Compound & Space group & Case & experiment & Method & Remark & Highest optical phonon frequency at Γ [1/cm] \\
\hline
rhombohedral HgSrAsI & R$\bar{3}$m, No. 166 & - & - & PET-OMat-S+D3(BJ) (machine-learned potential) & without LO-TO splitting & 165 \\
orthorhombic AlGaB$_{2}$N$_{4}$ & Amm2, No. 38 & - & - & PET-OMat-S (machine-learned potential) & without LO-TO splitting & 919 \\
tetragonal RhMo & P4/mmm, No. 123 & - & - & PET-OMAD-S (machine-learned potential) & without LO-TO splitting & 201 \\
orthorhombic AlLa$_{5}$ & Cmmm, No. 65 & - & - & PET-OMat-S (machine-learned potential) & without LO-TO splitting & 156 \\
tetragonal WSi & P4/nmm, No. 129 & - & - & r2SCAN & without LO-TO splitting & 389 \\
rhombohedral In$_{2}$Ga$_{3}$P$_{3}$Bi$_{2}$ & R3m, No. 160 & - & - & PBEsol & without LO-TO splitting & 341 \\
tetragonal AgNi$_{3}$Ru$_{2}$ & P4/mmm, No. 123 & - & - & PET-OMat-S (machine-learned potential) & without LO-TO splitting & 247 \\
α-Sn & Fd-3m & - & Sn (diamond cubic (alpha-Sn), Fd-3m): highest zone-centre phonon = 198 cm⁻¹ (film, 300 K, Raman spectroscopy) & HSE06 & without LO-TO splitting & 195 \\
cubic SnTi$_{3}$ & Pm$\bar{3}$m, No. 221 & -1.6% biaxial strain in the (001) plane & - & BEEF-vdW & without LO-TO splitting & 254 \\
Fe2Al3Ga & C2 & -1% biaxial strain in the (001) plane & - & r2SCAN & without LO-TO splitting & 499 \\
hexagonal PbMn$_{3}$ & P6$_{3}$/mmc, No. 194 & - & - & PBEsol & without LO-TO splitting & 254 \\
Ni2B & I4/mcm & +2.4% uniaxial strain along [001], other dimensions held & - & PET-OMAD-S (machine-learned potential) & without LO-TO splitting & 476 \\